{"formula": "Ga4S3Se3", "sg": "P2/m", "xc": "vdW-DF", "volume [A^3/atom]": 23.5}
{"formula": "Co3IrSi4", "sg": "R3", "xc": "GGA-PBEsol", "volume [A^3/atom]": 11.3}
{"formula": "Pb4S3Se", "sg": "Pmmm", "case": "-3.6% (001) biaxial strain, out-of-plane dimension fixed", "xc": "r2SCAN meta-GGA", "average nearest-neighbour interatomic distance [Å]": 2.906, "shortest S–neighbor distance in the first coordination shell [Å]": 2.906, "maximum distance from S to its first-shell neighbors [Å]": 2.967}
{"formula": "Sn2VTaS6TeSe", "sg": "P3m1", "xc": "HSEsol", "largest atomic spin magnetic moment [μB]": 1.627}
{"formula": "LuTaO4 (lutetium orthotantalate)", "sg": "I-4m2", "xc": "r2SCAN meta-GGA", "calculated smallest valence-to-conduction band gap at the same k-point [eV]": 3.415}
{"formula": "ZrSSe", "sg": "P-3m1", "xc": "PBE+D3(BJ)", "volumetric mass density [g/cm^3]": 4.968, "average nearest-neighbour interatomic distance [Å]": 2.615, "unit cell dimension a [Å]": 3.594, "c lattice constant [Å]": 12.09, "Zr-site bond length averaged over the 6 nearest neighbours [Å]": 2.639}
{"formula": "Sb2Te3 (diantimony tritelluride)", "sg": "Pnma", "case": "+2% (100) biaxial strain", "xc": "DFT-LDA", "volume [A^3/atom]": 32.5, "experiment": "unstrained Sb2Te3 (R-3m): volume = 31.24 Å³/atom (diffraction)"}
{"formula": "NiPtCoFe", "sg": "Pmmm", "xc": "PET-OMat-S (machine-learned potential)", "formation energy per atom [eV atom⁻¹]": -0.15}
{"formula": "NaYbSe2", "sg": "R-3m", "case": "-3% uniaxial strain along [1-100]", "xc": "GGA-PBE", "remark": "4f levels left out", "uniaxial normal stress (compression negative) [GPa]": -2.408}
{"formula": "GeO2 (germanium(IV) oxide)", "sg": "I4/mmm", "xc": "PET-OMat-S (machine-learned potential)", "volume [A^3/atom]": 21.7, "experiment": "GeO2 (P42/mnm): volume = 9.22 Å³/atom (diffraction)"}
{"formula": "W4S7Te", "sg": "Cm", "case": "-1.6% [100] uniaxial strain", "xc": "vdW-DF2", "m_e* [m_0]": 0.57}
{"formula": "PrKH2", "sg": "P-3m1", "xc": "GGA-PBEsol", "volume [A^3/atom]": 17.4}
{"formula": "hexagonal tripotassium antimonide", "case": "under 1.5 GPa pressure", "xc": "r2SCAN meta-GGA", "volume change [%]": -8.896}
{"formula": "Zr2HfO6", "sg": "Immm", "xc": "GGA-PBEsol", "maximum distance from Zr to its first-shell neighbors [Å]": 2.196}
{"formula": "Ni2AsSb", "sg": "Cm", "xc": "PET-OMat-S (machine-learned potential)", "shear modulus (VRH average) [GPa]": 39.61, "modulus of elasticity (Hill average) [GPa]": 106.4}
{"formula": "Mn7Ba2F18", "sg": "P-1", "xc": "PBE+U", "largest atomic spin magnetic moment [μB]": 4.670}
{"formula": "Sn3Si3P8", "sg": "P-6", "xc": "GGA-PBE", "calculated VBM–CBM gap [eV]": 0.00}
{"formula": "Hf2LaNaO6", "sg": "P4/mmm", "xc": "GGA-PBEsol", "volumetric mass density [g/cm^3]": 7.550, "average nearest-neighbour interatomic distance [Å]": 2.194, "unit cell dimension a [Å]": 4.050, "c lattice constant [Å]": 8.246, "Hf-site bond length averaged over the 6 nearest neighbours [Å]": 2.052}
{"formula": "Al5In2As5Sb2", "sg": "R3m", "xc": "GGA-PBE", "unit cell dimension a [Å]": 4.247, "c lattice constant [Å]": 72.72, "volumetric mass density [g/cm^3]": 4.310, "average nearest-neighbour interatomic distance [Å]": 2.526, "shortest Sb–neighbor distance in the first coordination shell [Å]": 2.640, "maximum distance from Sb to its first-shell neighbors [Å]": 2.847}
{"formula": "MgZnO2", "sg": "Pmc21", "xc": "DFT-LDA", "formation energy per atom [eV atom⁻¹]": -2.38}
{"formula": "Zn7S4Se3", "sg": "R3m", "case": "R3m site ordering, fraction of unlike pairs = 14%", "xc": "Stillinger-Weber (force field)", "relative energy vs. the R3m ordering with 29% heteroatomic pairs [meV/atom]": -1.161}
{"formula": "Mg2SiSe6S", "case": "freestanding sheet", "xc": "vdW-DF", "m_e* [m_0]": 0.34}
{"formula": "TiSi3C4", "sg": "P3m1", "xc": "GGA-PBEsol", "formation energy per atom [eV atom⁻¹]": -0.20}
{"formula": "Cu2ZnSnS4 (copper zinc tin sulphide)", "sg": "I-4", "case": "-1.5% [001] uniaxial strain", "xc": "GGA-PBEsol", "elastic strain energy [meV/atom]": 0.731, "uniaxial normal stress (compression negative) [GPa]": -0.764}
{"formula": "MoW3S2Se6", "case": "sheet, -1% biaxial strain in its plane", "xc": "GGA-PBEsol", "remark": "doubtful", "E_vac − E_VBM [eV]": 5.43}
{"formula": "Sn2Mn3Sc3", "sg": "P-6m2", "xc": "revTPSS", "remark": "doubtful: it includes the strain energy of another functional's geometry", "formation energy per atom [eV atom⁻¹]": -0.15}
{"formula": "Zn7S2Se5", "sg": "R3m", "xc": "GGA-PBE", "calculated smallest valence-to-conduction band gap at the same k-point [eV]": 1.190}
{"formula": "SrMgH4", "sg": "Cmc21", "xc": "GGA-PBE", "formation energy per atom [eV atom⁻¹]": -0.39}
{"formula": "GaMn4P8", "sg": "I41/a", "xc": "GGA-PBE", "largest atomic spin magnetic moment [μB]": 0.170}
{"formula": "NbTaAg2O6", "sg": "R3", "case": "+3.6% (0001) biaxial strain, out-of-plane dimension fixed", "xc": "GGA-PBE", "m_e* [m_0]": 0.89}
{"formula": "tetradymite-type Sb2SeTe2", "sg": "R-3m", "case": "+2% (0001) biaxial strain", "xc": "DFT-LDA", "remark": "without LO-TO splitting", "highest-frequency Γ mode without LO–TO splitting [cm-1]": 173, "experiment": "unstrained Sb2SeTe2 (rhombohedral tetradymite-type, R-3m): highest zone-centre phonon = 168 cm⁻¹ (300 K, polarised micro-Raman)"}
{"formula": "Mo6C5", "sg": "C2/m", "case": "+0.8% (001) biaxial strain", "xc": "GGA-PBE", "density of states within about 0.4 eV of the Fermi energy [states/eV per atom]": 0.605, "elastic strain energy [meV/atom]": 1.406, "average in-plane normal stress (+ tensile, − compressive) [GPa]": 2.448}